DFT results

- MnBiSe₂I (space group C2/m), Pb_Bi, 1 out of 6: TPSSh (remark: not the ground state) theoretical largest E_g near the Fermi energy 1.368 eV, net magnetic moment of the simulation cell (spin only) 29 Bohr magnetons, maximum local spin moment 4.506 Bohr magnetons
- ordered In₀.₈Al₀.₂Sb (space group I-4m2), Te_Sb (site 3 of 3), x_Te = 10%: HSE theoretical largest E_g near the Fermi energy 0.389 eV, theoretical E_gap (HOMO-LUMO) 0.000 eV
- CaMn₂Bi₂ (space group P-3m1): r²SCANh theoretical largest E_g near the Fermi energy 1.062 eV, theoretical E_gap (HOMO-LUMO) 1.062 eV, maximum local spin moment 4.559 Bohr magnetons; vs measured: ordered moment 3.85 μB (trigonal CaAl2Si2-type, for Mn, neutron diffraction)
- ordered ZnSe₀.₂₅Te₀.₇₅ (space group P3m1), neutral Te_Se, 32-atom host supercell: LC-ωPBE theoretical largest E_g near the Fermi energy 6.223 eV, theoretical E_gap (HOMO-LUMO) 6.223 eV
- M'-GdTaO₄, C_O (3-fold site), x_C = 6.25%: HSE (remark: doubtful) theoretical largest E_g near the Fermi energy 2.487 eV
- SbFeO₂F₂ (space group C2/c): HSE theoretical largest E_g near the Fermi energy 2.405 eV, theoretical E_gap (HOMO-LUMO) 2.405 eV, maximum local spin moment 4.214 Bohr magnetons
- K₉Ba₉Sb₈Te (space group R3m), pair in the far arrangement: HSE (remark: doubtful: the k-mesh, or the interpolation on it, may be too coarse) theoretical largest E_g near the Fermi energy 1.014 eV
- BaRh₄O₈ (space group R-3m), P_O (site 1 of 2), 1 out of 16: MS-PBEl theoretical largest E_g near the Fermi energy 0.543 eV, theoretical E_gap (HOMO-LUMO) 0.000 eV
- Sc5In2GaN8 (space group Cm): GGA-PBEsol theoretical largest E_g near the Fermi energy 1.208 eV, theoretical E_gap (HOMO-LUMO) 1.208 eV
- Pb3CdSn2S6 (space group P-1): GGA-PBEsol theoretical largest E_g near the Fermi energy 0.208 eV, theoretical E_gap (HOMO-LUMO) 0.208 eV
- W3MoSe5Te3 (space group P1), S substituting for Te (next to 3 W), 1 in 12: HSE03+SOC theoretical largest E_g near the Fermi energy 1.091 eV, theoretical E_gap (HOMO-LUMO) 1.091 eV
- IrGaS (space group Pmn2₁), Cl_S, 1 out of 8: HSE theoretical largest E_g near the Fermi energy 0.412 eV, theoretical E_gap (HOMO-LUMO) 0.000 eV